Crystal & Space group & Case & Theory & Remark & Result & experiment \\
\hline
SrCuSi₂ & Cmcm, #63 & - & SCAN+rVV10 & doubtful: it includes the strain energy of another functional's geometry & formation energy -0.38 eV/atom & - \\
Zr₄CuZnGa₂ & R3̄m, #166 & - & DFT-PBEsol & - & formation energy -0.39 eV/atom & - \\
Cr2As & Fm-3m & - & PET-OMat-S (machine-learned potential) & not the ground state & volume 15.7 Å³/atom & Cr2As (P4/nmm): volume = 13.64 Å³/atom (diffraction) \\
Pt₂Si & I4/mmm, #139 & - & SCAN & - & density of states within about 0.4 eV of the Fermi level 0.257 states/eV per atom & - \\
B2 VFe & - & - & DFT-PBEsol & - & density 7.756 g/cm³; mean distance to the nearest neighbour 2.458 Å; lattice constant a 2.838 Å; mean distance from Fe to its 8 nearest neighbours 2.458 Å & a = 2.91 Å (CsCl type) \\
Sr2La2LiCuS2Te4 & Amm2 & 1 + 1 superlattice & DFT-r2SCAN & - & mean electron effective mass 0.50 m_e & - \\
ordered Mo₀.₅W₀.₅Cr₂ & F4̄3m, #216 & 1 + 1 superlattice & SCAN & - & density of states within about 0.4 eV of the Fermi level 1.209 states/eV per atom & - \\
LaAuO₃ & Ama2, #40 & - & DFT-HSE06 & - & median energy of the optical transitions 8.171 eV & - \\
ZrTiCo4 & F-43m & - & WC & doubtful: it includes the strain energy of another functional's geometry & formation energy -0.32 eV/atom & - \\
Hf₂Ni₈AgHg & Pmn2₁, #31 & 2 + 2 superlattice & DFT-HSE06 & - & calculated band gap 0.00 eV & - \\
YErPd₂As₂P₂ & P4mm, #99 & 1 + 1 superlattice & PBEsol+SOC & - & net magnetic moment 0.29 μB/atom & - \\
Pd₂AlCu & Pmma, #51 & 4 + 4 superlattice & DFT-PBEsol & - & formation energy -0.55 eV/atom & - \\
CaCdO2 & P4/nmm & 4 + 4 superlattice & DFT-r2SCAN & - & volume 13.4 Å³/atom & - \\
2H delafossite CuAlO₂ & - & - & DFT-HSE06 & - & calculated band gap 3.48 eV & - \\
Y₂Ir₂Zn & Immm, #71 & - & SevenNet-0 (machine-learned potential) & - & formation energy -0.77 eV/atom & - \\
Pt2InGaSi2 & P-4m2 & 1 + 1 superlattice & SevenNet-l3i5 (machine-learned potential) & - & elastic Debye temperature 138.8 K & - \\
Mo₂NiPt & P2/m, #10 & 2 + 2 superlattice & SevenNet-0 (machine-learned potential) & - & formation energy -0.23 eV/atom & - \\
Ti4Ga2GeC & P-3m1 & 1 + 1 superlattice & DFT-PBEsol & - & calculated band gap 0.00 eV & - \\
HfTiAs & Cmm2 & 2 + 2 superlattice & DFT-r2SCAN & - & density 9.500 g/cm³; mean distance to the nearest neighbour 2.678 Å; lattice constant a 5.388 Å; lattice constant b 14.58 Å; lattice constant c 5.364 Å; mean distance from Ti to its 5 nearest neighbours 2.715 Å & - \\
ordered Os₄Al₀.₅Ga₀.₅ & P4/m, #83 & 1 + 1 superlattice & optB86b-vdW & - & density of states within about 0.4 eV of the Fermi level 0.966 states/eV per atom & - \\
HfInN₂ & P4/mmm, #123 & 3 + 3 superlattice & DFT-r2SCAN & - & formation energy -0.86 eV/atom & - \\
TiGaRuIr & P3m1, #156 & 3 + 3 superlattice & SevenNet-l3i5 (machine-learned potential) & - & formation energy -0.71 eV/atom & - \\
BeCu2SiSe2S2 & Amm2 & 1 + 1 superlattice & DFT-r2SCAN & - & volume 18.2 Å³/atom & - \\
L12 TiAl3 & Pm-3m & - & DFT-r2SCAN & - & lattice constant a 3.956 Å; density 3.456 g/cm³; mean distance to the nearest neighbour 2.797 Å; mean distance from Al to its 12 nearest neighbours 2.797 Å & a = 3.972 Å (metastable L1_2, AuCu3 type, made by splat cooling); TiAl3 (I4/mmm): density = 3.36 g/cm³ \\